Computed values

Formula  Space group  Case  Functional  Remark  Result  measured
intermetallic FeCoNi2  P4/mmm, #123  +1% biaxial strain in the (001) plane  r2SCAN  -  DOS within ~0.2 eV of EF 0.612 states/eV per atom; average band velocity magnitude at EF 3.905 10⁵ m/s; degree of spin polarisation around EF -54.45 %; maximum site-projected spin moment 3.061 μ_B; E_strain 2.216 meV/atom; ⟨σ∥⟩ (tension positive) 2.926 GPa  -
lanthanum chromium oxide (LaCrO3)  R-3c, #167  -  HSE06  not the ground state  average volume per atom 11.7 Å3/atom  volume = 11.79 Å³/atom (diffraction)
lanthanum carbide (La5C)  R-3m, #166  -  rev-vdW-DF2  -  average volume per atom 32.8 Å3/atom  -
rubidium gold carbide (RbAuC2)  P4_2/mmc, #131  -  HSE06  -  calculated E_gap 3.10 eV  -
Sc3AlO  Pm-3m  -  PBEsol  -  lowest zone-center optical phonon frequency (negative if imaginary) 231.7 1/cm; λep 0.334; electron MFP at room temperature 5.286 nm  -
Cs2P2SO5  Imm2  +2% biaxial strain in the (001) plane  r2SCAN  -  strain component in the direction normal to (001) -1.212 %  -
TaWRu4  Cmmm  -  PBEsol  -  volumetric mass density 14.25 g/cm³; mean nearest-neighbour (NN) spacing 2.610 angstrom; a 4.342 angstrom; lattice constant b 9.511 angstrom; lattice constant c 4.339 angstrom; mean distance d_avg of the 8 nearest atoms from the Ru site 2.732 angstrom  -
Ge1 O2  C2/m, #12  -  rigid-ion Morse (force field)  -  average volume per atom 9.9 Å3/atom  Ge1 O2 (P42/mnm): volume = 9.22 Å³/atom (diffraction)
C1 Ge3 Pb4  Amm2, #38  -  PET-OMAD-S (machine-learned potential)  -  heat of formation 0.45 eV atom⁻¹  -
As1 Ga4 P2 Sb1  Pmm2, #25  -  LDA  -  hole eff. mass (directional harmonic avg.) 0.108 m0  -
Cu2 Ge1 Hg1 Se2 Te2  Fmm2, #42  -  r2SCAN  -  lowest zone-center optical phonon frequency (negative if imaginary) 28.37 1/cm  -
Pb4 S2 Te3 Zn1  R3m, #160  -  HSE06  -  calculated E_gap 1.30 eV  -
strontium tin oxide (Sr3SnO4)  Amm2, #38  -  evGW0@r²SCAN  -  calculated E_gap 3.40 eV  -
tungsten selenide (WSe2)  P4_2/mnm, #136  -  PET-OMat-S (machine-learned potential)  -  average volume per atom 21.9 Å3/atom  WSe2 (P63/mmc): volume = 20.15 Å³/atom (diffraction)
magnesium iron hydride (Mg2FeH6)  Fm-3m, #225  at 10 GPa  LDA  -  average volume per atom 6.3 Å3/atom  Mg2FeH6 (Fm-3m) at ambient pressure: volume = 7.38 Å³/atom (diffraction)
AuLaO2  P63/mmc  -  PBEsol  -  average volume per atom 15.4 Å3/atom  -